| Crystal | Space group | System | Functional | Remark | Result | experimental value |
|---|---|---|---|---|---|---|
| Pt4SSe4Te3 | Pm | +1.2% shear, axes [010] and [001] | r2SCAN+D3(BJ) | doubtful | mean density of states in a window of roughly ±0.4 eV centred on EF 0.256 states/eV per atom | - |
| ScInSi2O7 | C2 | - | LDA | doubtful: it includes the strain energy of another functional's geometry | E_f -3.07 eV/atom | - |
| Ti2TaPd3Ge3 | Amm2 | (100) plane strained biaxially by +1.5% | PET-OMat-S (machine-learned potential) | - | strain energy per atom 3.637 meV/atom; average in-plane stress (σxx + σyy)/2 (tensile > 0) 2.048 GPa | - |
| TiHf3C3N | R3m | (0001) plane strained biaxially by +1% | MACE-MPA-0 (machine-learned potential) | - | strain energy per atom 4.421 meV/atom; average in-plane stress (σxx + σyy)/2 (tensile > 0) 5.910 GPa | - |
| InGa2P2As | Imm2 | - | GGA-PBEsol | - | me* 0.05 m_0 | - |
| ZnSiO3 (zinc metasilicate) | Cm | - | GGA-PBE | - | mean atomic volume 11.0 Å3/atom | ZnSiO3 (C2/c): volume 11.05 Å³/atom (diffraction) |
| GaP (gallium phosphide) | P-6m2 | - | GGA-PBEsol | - | vL (polycrystal) 5.067 km s⁻¹; transverse elastic wave velocity in the polycrystal 2.490 km s⁻¹; θD from elastic constants 323.5 K | GaP (F-43m): longitudinal speed of sound 6.32 km/s (298 K), transverse speed of sound 3.75 km/s; GaP (zincblende, F-43m): Debye temperature 445 K |
| zinc-blende silicon carbide | - | - | GGA-PBEsol | doubtful: the result may have an error that comes from the set-up or the analysis | me* 0.29 m_0 | electron mass 0.31 m_e (zincblende) |